First-principles data

Q: What does PBEsol+DMFT give for Al1 Cr6 Ga1 N2 (#225)?
A: The calculated band-gap energy is 0.00 eV.

Task: estimate the HSE06 result for KCaYF6 (P-6).
Answer: calculated band-gap energy 9.54 eV

Q: What does PBEsol give for Cu2 In2 S3 Te1 (#5) (applied [100]–[010] shear of +3.6%)?
A: The ΔE vs. the undeformed cell is 3.078 meV per atom and the shear stress component is 1.216 GPa.

Task: estimate the r2SCAN result for Ag2 Ge1 O6 Te1 (#146).
Answer: reciprocal of the direction-averaged inverse hole effective mass 1.666 m₀

Task: estimate the PBEsol result for CsYSe2 (P-3m1).
Answer: elastic Debye temperature θD 215.4 K

Task: estimate the PBEsol result for Mg2 S1 Te3 Zn2 (#25) (+3% strain applied along the [100] axis) (remark: doubtful).
Answer: mean electronic dielectric constant ε∞ 6.905 and mean long-wavelength refractive index 2.628

Task: estimate the vdW-DF2 result for O7 P4 Pd2 S5 (#1).
Answer: average volume per atom 17.6 Å3/atom

Task: estimate the SevenNet-0 (machine-learned potential) result for Hf1 Pd1 Ti1 Zr1 (#99).
Answer: K0 130 GPa

Q: What does HSE06 give for Cu3 Ni3 Pt2 (#69)?
A: The calculated band-gap energy is 0.00 eV.

Q: What does HISS give for Y4ZnGe3 (P4/mmm)?
A: The near-Fermi-level density of states (DOS, window half-width ≈ 0.2 eV) is 0.535 states/eV per atom.

Task: estimate the TM result for Ag1 Au5 Pt2 (#139) (uniaxial [110] strain of -3%, laterally clamped).
Answer: calculated band-gap energy 0.00 eV

Task: estimate the r²SCAN+SOC result for Cu1 Lu1 Si1 (#186) (biaxial ε∥ = +2%, (0001) plane).
Answer: average volume per atom 17.3 Å3/atom
As measured, unstrained Cu1 Lu1 Si1 (P63/mmc) has a volume of 17.33 Å³/atom (diffraction).